DFT results

AuGaSSe (space group Cm)
functional: rSCAN
remark: doubtful
N(E) within ~0.2 eV of E_F: 0.092 states/eV per atom

quicksilver (space group P6/mmm)
functional: WC
Fermi velocity averaged over the Fermi surface: 10.41 10⁵ m/s

HfNF (space group F-43m)
functional: PET-MAD-S 1.6+D3(BJ) (machine-learned potential)
wavenumber of the lowest-lying optical phonon at the Brillouin zone centre (negative if imaginary): 232.4 cm⁻¹

tetragonal BiOI (space group P4/nmm)
functional: PET-OMAD-S+D3(BJ) (machine-learned potential)
V/N: 22.5 Å³/atom
measured: volume = 24.16 Å³/atom (diffraction)

Ga2Al2P3As (space group Amm2), +2.4% uniaxial strain along [010]
functional: GLLB-SC
calculated bandgap: 2.05 eV

hexagonal tungsten monocarbide (space group P-6m2), +0.5% biaxial strain in the (0001) plane
functional: PET-OMat-S (machine-learned potential)
V/N: 10.7 Å³/atom
measured: unstrained WC (P-6m2): volume = 10.38 Å³/atom (300 K, diffraction)

InGaAlSb3 (space group P63mc)
functional: DFT-PBEsol
wavenumber of the lowest-lying optical phonon at the Brillouin zone centre (negative if imaginary): 23.84 cm⁻¹

PtNiCu2Al4 (space group Pmmm), -2% biaxial strain in the (001) plane
functional: DFT-PBE
maximum distance from Al to its first-shell neighbors: 3.255 Å
(001) out-of-plane strain: 2.979 %

La2MnSi2 (space group Pbam)
functional: DFT-PBE
largest local spin magnetic moment μ_spin: 3.600 μ_B

wurtzite gallium monoarsenide (space group P63mc), at 1 GPa
functional: bond-order (force field)
V/N: 22.4 Å³/atom
measured: GaAs (F-43m) at ambient pressure: volume = 22.59 Å³/atom (diffraction)

YScTa2Ga4As4 (space group C222), +2% uniaxial strain along [100], other dimensions held
functional: DFT-PBEsol
N(E) within ~0.4 eV of E_F: 0.443 states/eV per atom
strain energy E_s: 4.244 meV atom⁻¹
longitudinal stress in uniaxial tension (+) or compression (−): 3.790 GPa

ordered Ta0.5Nb0.5MoCo4 (space group P3m1), +1% uniaxial strain along [1-100]
functional: DFT-PBEsol
average transverse strain: -0.269 %